Simulation summary

When BiSrCaAsO6 in #146 is calculated with HSE06, the computed minimum direct energy gap is 3.990 eV. When CsGeTeS2 in #1 is calculated with LDA (remark: doubtful), the electron effective mass m* is 0.63 m_0. We ran PBEsol on AgZn2AlS4 in I-42m and found that its ΘD (elastic) is 322.4 K. When HfNa2O3 in #15 is calculated with r2SCAN, the crystal density is 5.124 g/cm³, the mean nearest-neighbour distance is 2.079 angstrom, the cell length a is 10.06 angstrom, the unit-cell parameter b is 6.635 angstrom, the unit-cell parameter c is 5.864 angstrom and the cell angle beta (conventional cell) is 115.6 degrees. When SnAl2ZnP4 in #121 is calculated with r2SCAN, the V/N is 21.5 A^3/atom. When RhCoSi4 in #123 is calculated with MS-B86bl (remark: doubtful: the cell and its end members may not have kept one structure), the mixing enthalpy with respect to Fm-3m CoSi2 and Fm-3m RhSi2 is -4.717 meV per atom. We ran PBEsol on CaCo2SiGa in #107 and found that its B0 is 107 GPa. We ran PBEsol on ZnCd2Te3 in #156 and found that its lowest q = 0 optical phonon frequency ν_opt (minus sign if imaginary) is 26.85 cm⁻¹. We ran PBEsol on Be5Hf in P6/mmm and found that its resistivity ρ at 300 K is 28.5 micro-ohm cm. We ran revTPSS on HgCd2Se2S in #8 (remark: doubtful: it includes the strain energy of another functional's geometry) and found that its ΔHf is -0.41 eV/atom. When Ga4Zn2InMgBa2 in #21 is calculated with MACE-MPA-0 (machine-learned potential), the B0 is 40 GPa. We ran revTPSS on AlIn5As2Sb4 in #156 (remark: doubtful: it includes the strain energy of another functional's geometry) and found that its ΔHf is -0.07 eV/atom. We ran SevenNet-l3i5 (machine-learned potential) on Ga3Sr3Ge2SbO14 in #150 (under biaxial strain of +3% in the (0001) plane) and found that its V/N is 14.6 A^3/atom. When K2Li2SeTe in P4mm (+2.4% uniaxial strain along [110]) is calculated with r2SCAN, the mean transverse normal strain is -0.501 %. When ordered ScSi0.5Ge0.5 in #38 (+2.25% shear deformation between [010] and [001]) is calculated with r2SCAN, the mean nearest-neighbour distance is 2.639 angstrom, the shortest center-to-vertex distance in the Ge coordination polyhedron is 2.514 angstrom and the maximum first-shell bond length around germanium is 3.011 angstrom. We ran PBEsol on FeNbV2 in #225 and found that its B0 is 218 GPa. Experiment gives AlCuS2 (I-42d) a volume of 18.38 Å³/atom (diffraction). We ran r2SCAN on AlCuS2 in #156 and found that its V/N is 18.5 A^3/atom. When CrTi4 in #87 (under biaxial strain of +3% in the (001) plane) is calculated with PBEsol, the lowest q = 0 optical phonon frequency ν_opt (minus sign if imaginary) is 60.19 cm⁻¹. We ran optB88-vdW on TiNbWAl in I4/mmm (remark: doubtful: it includes the strain energy of another functional's geometry) and found that its ΔHf is -0.23 eV/atom. When Zn3CdSSe3 in #8 is calculated with PBEsol, the B0 is 64 GPa. Experimentally, AlN (F-43m) has a smallest direct gap of 5.93 eV (film, spectroscopic ellipsometry). We ran HSE06 on AlN in #225 (under biaxial strain of +2.4% in the (001) plane) and found that its computed minimum direct energy gap is 6.686 eV. When AgCaSr2 in #99 is calculated with r2SCAN, the V/N is 39.0 A^3/atom. When AlZn2V in #123 is calculated with RPA@r2SCAN, the ΔHf is -0.17 eV/atom. When rhombohedral CsGeBr3 in #160 is calculated with SOGGA, the V/N is 32.3 A^3/atom. When Li2Ga in Cmcm (-2% uniaxial strain along [010]) is calculated with r2SCAN, the average DOS within approximately ±0.2 eV of the Fermi level is 0.212 states/eV per atom, the total energy per atom referenced to zero strain is 1.077 meV per atom and the applied uniaxial stress (σ > 0 for tension) is -1.159 GPa. As measured, unstrained GaSe (phase not stated) has a band gap of 2.09 eV (298 K). When γ′-GaSe (under biaxial strain of -4.5% in the (0001) plane) is calculated with HSEsol, the computed Eg is 2.32 eV. We ran LDA on Ga4PAsSb2 in #25 (remark: doubtful: the gap is so narrow that the bands may be inverted) and found that its hole conductivity effective mass (directional harmonic mean) is 0.048 m_0. We ran AM05 on chalcopyrite SnZnSb2 (under biaxial strain of +2.4% in the (001) plane) and found that its total energy per atom referenced to zero strain is 6.958 meV per atom and its mean in-plane normal stress in the tension-positive convention is 1.506 GPa. We ran PBEsol on Ru7Pt in Fmm2 (remark: without LO-TO splitting) and found that its maximum zone-center phonon frequency (no LO-TO splitting) is 258 cm⁻¹. We ran r2SCAN on CdSrBaSb2 in #8 and found that its ΔHf is -1.05 eV/atom. We ran r2SCAN on ordered Sn0.25Si0.125Ge0.625 in #8 and found that its cell length a is 13.72 angstrom, its unit-cell parameter b is 4.145 angstrom, its unit-cell parameter c is 7.195 angstrom, its crystal density is 5.180 g/cm³, its mean nearest-neighbour distance is 2.482 angstrom and its cell angle beta (conventional cell) is 99.94 degrees. We ran PBEsol on L12 AlCu3 and found that its average DOS within approximately ±0.4 eV of the Fermi level is 0.302 states/eV per atom.